Simulation summary

compound & space group & system & functional & calculated energy band gap [eV] & measured \\
\hline
Pb$_2$ZrNbO$_6$ & P4/mmm & at 5 GPa & PBE+SOC & 0.00 & - \\
CsCl-type rubidium iodide & Pm-3m & +1% biaxial strain in the (001) plane & PBEsol & 3.34 & unstrained RbI (rocksalt, Fm-3m): band gap = 6.1 eV \\
ordered MoS$_{1.25}$Se$_{0.75}$ & P3m1 & +2% biaxial strain in the (0001) plane, other dimensions held & LDA & 0.15 & - \\
cadmium bromide (CdBr$_2$) & - & sheet & HSE06@PBE & 4.40 & - \\
CrRe$_2$MoO$_{12}$ & P4mm & - & PBEsol & 0.00 & - \\
AgAl & P-6m2 & - & PBE & 0.00 & - \\
ordered Mg$_{0.6}$Zn$_{0.4}$O & I4/mmm & at 10 GPa & PBE & 2.30 & - \\
B1 hafnium carbide & - & +1.5% uniaxial strain along [001] & PBEsol & 0.00 & - \\
CdNaO2 & P4/mmm & - & r2SCAN & 0.00 & - \\
YLuO3 & R32 & - & HSE06@PBE & 6.12 & - \\
SnPbHf$_2$O$_6$ & Amm2 & +1% biaxial strain in the (010) plane & LDA & 2.25 & - \\
ScZnInO$_4$ & R3m & -0.8% uniaxial strain along [11-20] & PBE0 & 4.19 & - \\
NaLi5P2 & P3m1 & -1% biaxial strain in the (0001) plane & GW (G₀W₀@PBE) & 1.65 & - \\
TiNbN$_2$ & P-6m2 & at 2 GPa & PBEsol & 0.00 & - \\
ordered Cd$_{0.25}$Zn$_{0.75}$S & Pm & -2.4% biaxial strain in the (100) plane, other dimensions held & PBE0 & 3.56 & Cd0.25Zn0.75S (alloy, P63mc): band gap = 3.2 eV (film, optical absorption) \\
cubic PbHfO3 & Pm-3m & started as Pmmm & HSEsol & 3.44 & PbHfO3 (perovskite, Pbam): band gap = 3.4 eV (optical measurement) \\
germanium disulfide (GeS$_2$) & I-42d & +3% uniaxial strain along [110], other dimensions held & HSE06@PBE & 3.58 & unstrained GeS2 (amorphous): optical gap = 3.2 eV (298 K, approximate) \\
ordered MoS$_{0.5}$SeTe$_{0.5}$ & P3m1 & -1.6% biaxial strain in the (0001) plane & GW (G₀W₀@PBE) & 0.93 & - \\
AgZn$_2$InTe$_4$ & I-42m & - & HSE06@PBE & 1.42 & - \\
Ag2LiScCl6 & Fm-3m & - & LDA & 1.25 & - \\
c-zirconia & - & at 2 GPa & HSE06@PBE & 5.36 & ZrO2 (cubic fluorite, Fm-3m) at ambient pressure: band gap = 5.8 eV (indirect) \\
KAg$_2$PS$_4$ & I-42m & +2% biaxial strain in the (100) plane & PBEsol & 1.25 & unstrained KAg2PS4 (I-42m): optical gap = 2.92 eV (at an unstated temperature, from a Tauc plot) \\
zinc sulfide (ZnS) & P6$_3$mc & started as P63mc (form 1) & PBE0@PBE & 4.16 & ZnS (β, F-43m): band gap = 3.6 eV (0 K) \\
VReS3Te & No. 156 & - & LDA & 0.00 & - \\